DFT results

Mg2CuScS4 (space group I-42m, #121) was studied in hybrid DFT (HSE06), where its mean atomic volume equals 22.0 Å³/atom.
Within hybrid DFT (HSE06), Ta2Se3 (space group P2_1/m, #11) ((100)-plane biaxial strain: +1.5%) is found to have a mean atomic volume of 20.4 Å³/atom.
Na2RbAsF6 (space group Fm-3m, #225) was studied in PET-MAD-S 1.6 (machine-learned potential), where its formation energy equals -2.37 eV/atom.
Within DFT (r2SCAN), Ba2CoB2O6 (space group R-3m, #166) ((0001)-plane biaxial strain: +1.2%) is found to have a mean atomic volume of 12.6 Å³/atom.
trilithium phosphate (Li3PO4) (space group I-42m, #121) was studied in r²SCAN-L, where its calculated VBM–CBM gap equals 6.43 eV. As measured, Li3PO4 (Pnma) has an optical gap of 8.37 eV (single crystal, 78 K, optical absorption edge at K = 100 cm-1).
Within DFT (r2SCAN), beta-RbCrCl3 is found to have a largest local magnetic moment (spin contribution) of 3.752 Bohr magnetons.
MnCo3 (space group P6_3/mmc, #194) was studied in HISS, where its magnetic moment per atom equals 2.54 μB per atom. In the lab, Co0.75Mn0.25 (alloy, Fm-3m) shows a saturation moment per atom of 0.5 μB (magnetisation).
Within DFT (r2SCAN), CoPt2Pd3 (space group R32) is found to have a calculated VBM–CBM gap of 0.00 eV.
CrGaF6 (space group R-3) was studied in DFT (r2SCAN), where its magnetic moment per atom equals 0.38 μB per atom.
CH8N4O4Te (space group P-1, #2) was studied in rVV10, where its mean atomic volume equals 9.5 Å³/atom.
cubic PuAl3 ((001)-plane biaxial strain: +4.5%) was studied in hybrid DFT (HSE06), where its magnetic moment per atom equals 0.00 μB per atom.
LiYbAg2Sb2 (space group P-3m1, #164) ((0001)-plane biaxial strain: -1.5%) was studied in DFT (r2SCAN) (remark: doubtful: the average over energy may be far from the value at the Fermi level itself, and can even change the other way), where its N(E) within ~0.2 eV of EF equals 1.141 states/eV per atom.